Computed values

| crystal | space group | system | functional | remark | result | experiment |
|---|---|---|---|---|---|---|
| Ag3Ni | Pm-3m | - | GGA-PBEsol | - | density 10.54 g/cm³; mean distance to the nearest neighbour 2.771 Å; lattice constant a 3.919 Å; mean distance from the Ag site to its 12 nearest neighbours 2.771 Å | - |
| BiScO3 | P3m1 | - | revPBE | - | computed band gap 1.47 eV | - |
| CdMnS2 | Cm | uniaxial [100] strain of +2.4% | GGA-PBE | - | net magnetic moment 0.00 μB per atom | - |
| SnSi3C4 | P-43m | +1% uniaxial strain along [111], other dimensions held | PET-MAD-S 1.6 (machine-learned potential) | without LO-TO splitting | highest zone-center phonon frequency 824 cm⁻¹ | - |
| Pb2HfTiO6 | P4/mmm | - | GGA-PBE | - | hole mass (harmonic mean over directions) 0.423 m_e | - |
| WReO6 | - | sheet | GGA-PBEsol | doubtful | work function 5.88 eV | - |
| LuGaAl2O6 | R3 | - | GGA-PBE | - | hole mass (harmonic mean over directions) 3.087 m_e | - |
| rhombohedral BaTiO3 | R3m | - | GGA-PBE | - | lattice constant a 5.739 Å; lattice constant c 7.085 Å; density 5.748 g/cm³; mean distance to the nearest neighbour 2.055 Å; shortest distance from Ti to its first shell of neighbours 1.870 Å; longest distance from Ti to its first shell of neighbours 1.870 Å | a = 5.655, c = 6.953 Å (diffraction); BaTiO3 (perovskite, P4mm): density = 6.02 g/cm³ |
| La3Zr3In2C2 | P-4m2 | on the lattice of Sr3Zr3In2C2 | r²SCAN | - | density of states within about 0.2 eV of the Fermi level 0.541 states/eV per atom | - |
| cubic antiperovskite Ni3ZnN | - | in the unit cell of Mn3ZnN | BLYP | - | net magnetic moment 0.00 μB per atom | - |
| CaSrNb2O6 | P4/mmm | - | r²SCAN | - | formation energy -3.08 eV per atom | - |
| AgSbHf2O6 | R3 | in the unit cell of AgSbTi2O6 | GGA-PBE | - | mean distance to the nearest neighbour 2.034 Å | - |
| willemite-II Si3N4 | - | - | CHGNet 0.3.0 (machine-learned potential) | - | volume 9.8 Å³ per atom | Si3N4 (P63/m): volume = 10.42 Å³/atom (diffraction) |
| L10 NiPt | - | - | LDA (VWN) | - | computed band gap 0.00 eV | Pt0.5Ni0.5 (alloy, disordered fcc, Fm-3m): band gap = 0 eV (a metal, no gap) |
| MnS | Cmc2_1 | uniaxial [100] strain of -1.5% | GGA-PBEsol | doubtful | hole mass (harmonic mean over directions) 8.231 m_e | - |
| AlSb | - | - | GGA-PBE | doubtful | mean electronic relative permittivity 12.08; long-wavelength refractive index (mean over directions) 3.476 | electronic permittivity = 10.2 (optical dielectric constant), refractive index = 3.2 (cubic, at 5000 nm) |
| NbW2MoSe8 | Pmm2 | (010)-plane biaxial strain: -0.75% | GFN1-xTB (tight binding) | - | volume 18.4 Å³ per atom | - |
| ZnS | F-43m | in the unit cell of ZnSe | GW (G0W0@PBEsol) | - | computed smallest direct gap 2.556 eV | unstrained ZnS (cubic, F-43m): band gap = 3.68 eV (298 K) |
| ReO3-type WO3 | - | (110)-plane biaxial strain: -1% | GGA-PBEsol | - | lowest optical phonon at the zone centre (negative if imaginary) -266.6 cm⁻¹ | - |
| BaNi2PAs | P4mm | spins antiparallel between neighbouring (100) planes | rVV10 | doubtful: it includes the strain energy of another functional's geometry | energy relative to the ferromagnetic start 6.80 meV per Ni atom | - |
| FeRhPtAl | Pmmm | under 3 GPa pressure | PET-OMat-S (machine-learned potential) | - | volume 13.8 Å³ per atom | - |
| chalcopyrite AgAlSe2 | - | - | HSE06@PBE | - | computed smallest direct gap 2.260 eV | band gap = 2.55 eV |
| In2AlAs3 | P3m1 | - | HSE | - | computed band gap 0.77 eV | - |
| NaCl-type CaSe | - | +1.12% shear, axes [001] and [110] | GW (G0W0@PBE) | - | computed band gap 3.56 eV | unstrained CaSe (NaCl structure, Fm-3m): band gap = 3.85 eV (2 K, indirect, X-Gamma) |